At the GGA-PBE level, PtPdSi₄ [R-3m] shows a density of states N(E) averaged over approximately E_F ± 0.2 eV of 0.458 states/eV per atom.

According to SCAN, CrVP₂ [Imm2] has a density of states N(E) averaged over approximately E_F ± 0.2 eV of 0.576 states/eV per atom and an average Fermi velocity of 3.030 10⁵ m/s.

According to GGA-PBE, NbTa₅IrPt [Pmm2] (same cell size and shape as NbMo₅IrPt) has a density of states N(E) averaged over approximately E_F ± 0.2 eV of 0.668 states/eV per atom.

At the GGA-PBEsol level, NaAgSc₂Te₂Se₂ [P4/mmm] (+5.4% shear deformation between [110] and [001]) shows a density of states N(E) averaged over approximately E_F ± 0.2 eV of 0.265 states/eV per atom, an E_strain of 3.421 meV per atom and a shearing stress (τ) of 0.864 GPa.

According to LDA, PdNiGeSi [Pmc21] (+1% biaxial strain in the (001) plane) has a density of states N(E) averaged over approximately E_F ± 0.2 eV of 0.303 states/eV per atom.

According to LDA, a sheet of WPI (remark: doubtful) has a density of states N(E) averaged over approximately E_F ± 0.2 eV of 0.541 states/eV per atom.

At the GGA-PBEsol level, BaCaHg₂O₄ [P4/mmm] shows a density of states N(E) averaged over approximately E_F ± 0.2 eV of 0.131 states/eV per atom.

At the GGA-PBEsol level, TaCrMo2N4 [P-6m2] (-1.5% uniaxial strain along [11-20]) shows a density of states N(E) averaged over approximately E_F ± 0.2 eV of 0.457 states/eV per atom, an E_strain of 3.600 meV per atom and a uniaxial tensile stress (negative in compression) of -8.181 GPa.

At the LDA level, rocksalt YSe shows a density of states N(E) averaged over approximately E_F ± 0.2 eV of 0.459 states/eV per atom and an average Fermi velocity of 9.092 10⁵ m/s.

According to GGA-PBEsol, In3GaSe4 [Cmmm] (+3% uniaxial strain along [001], other dimensions held) has a density of states N(E) averaged over approximately E_F ± 0.2 eV of 0.402 states/eV per atom and a uniaxial tensile stress (negative in compression) of 2.186 GPa.

When SrRuO3 (Pnma) is measured, the ordered moment is 1.4 μB (for Ru, neutron powder diffraction). According to r²SCAN, tetragonal SrRuO₃ [I4/mcm] has a density of states N(E) averaged over approximately E_F ± 0.2 eV of 0.241 states/eV per atom, a spin polarization near the Fermi level of -94.39 % and a maximum site-projected spin moment of 1.113 μ_B.

At the vdW-DF-C09 level, CoNbSe₄ [P-6m2] (biaxially strained by -1.5% in the (0001) plane, cell otherwise fixed) shows a density of states N(E) averaged over approximately E_F ± 0.2 eV of 0.744 states/eV per atom, an E_strain of 5.582 meV per atom and a direction-averaged in-plane stress σ_ip (positive for tension) of -3.312 GPa.

At the GGA-PBE level, In [Im-3m] (started as bcc) shows a density of states N(E) averaged over approximately E_F ± 0.2 eV of 0.472 states/eV per atom, an average Fermi velocity of 14.64 10⁵ m/s, a single-crystal elastic constant C11 of 35.46 GPa, a single-crystal elastic constant C12 of 36.75 GPa and a single-crystal elastic constant C44 of 9.87 GPa.

According to GGA-PBE, Si5C3Ge2 [R3m] (+3% biaxial strain in the (0001) plane, other dimensions held) has a density of states N(E) averaged over approximately E_F ± 0.2 eV of 0.207 states/eV per atom and a direction-averaged in-plane stress σ_ip (positive for tension) of 5.832 GPa.

According to LDA, Mo₃C [Cmcm] (at a pressure of 6 GPa) has a density of states N(E) averaged over approximately E_F ± 0.2 eV of 0.652 states/eV per atom.

At the r²SCAN+D3(BJ)-ATM level, CuGaO2 [I4mm] shows a density of states N(E) averaged over approximately E_F ± 0.2 eV of 0.473 states/eV per atom and an average Fermi velocity of 3.548 10⁵ m/s.